Calculated properties

We ran MVS on orthorhombic MnSb4 (Fmmm) and found that its net magnetic moment is 0.0 μB per atom.

We ran DFT-PBEsol on tetragonal BaY2N2 (I4/mmm) and found that its volume is 22 Å³ per atom.

We ran DFT-HSE06 on orthorhombic KAg2AsO4 (I222) and found that its formation energy is -1.1 eV per atom.

When Hf2FeN (P63/mmc) is calculated with DFT-HSE06 (remark: doubtful; without LO-TO splitting), the highest zone-center phonon frequency is 496 cm⁻¹.

When rhombohedral MgHg3S4 (R3m) (+2% [1-100] uniaxial strain) is calculated with DFT-HSE06, the calculated band gap is 0.9 eV.

We ran DFT-HSE06 on tetragonal CuSnSb2 (I-42d) and found that its calculated band gap is 0.0 eV.

When Zn4SbP3Br4 (Cm) is calculated with rev-vdW-DF2, the formation energy is -0.6 eV per atom.

When monoclinic XeC2O4F2 (C2/m) (at p = 0.5 GPa) is calculated with r2SCAN+D3(BJ) (remark: doubtful), the hole mass (harmonic mean over directions) is 4.320 m_e.

We ran DFT-r2SCAN on trigonal SrGaSiH (P3m1) (under biaxial strain of -2.4% in the (10-10) plane) and found that its calculated band gap is 0.5 eV.

We ran DFT-PBEsol on monoclinic Lu4GeAsSe2 (P2/m) and found that its density of states within about 0.2 eV of the Fermi level is 0.212 states/eV per atom.

When V5Si (Cmmm) (-2% biaxial strain in the (001) plane) is calculated with DFT-r2SCAN, the lattice constant a is 3.997 Å, the lattice constant b is 12.04 Å, the lattice constant c is 3.219 Å, the density is 6.061 g/cm³, the mean distance to the nearest neighbour is 2.532 Å and the shortest distance from Si to its first shell of neighbours is 2.566 Å.

When orthorhombic B2NP (Pmn21) is calculated with DFT-HSE06, the calculated band gap is 1.1 eV.

When orthorhombic Ti2P (Pnma) is calculated with DFT-PBEsol, the volume is 14 Å³ per atom. As measured, Ti2P (P-62m) has a volume of 14.75 Å³/atom (diffraction).

When tetragonal KNa2AgO2 (I4/mmm) is calculated with MACE-MPA-0 (machine-learned potential), the bulk modulus is 33 GPa.

We ran DFT-r2SCAN on tetragonal KScRu2O6 (P4/mmm) (at p = 12 GPa) and found that its change in volume is -5.223 %.

We ran r2SCAN-L on Zn2MnPN4 (Amm2) and found that its net magnetic moment is 0.0 μB per atom.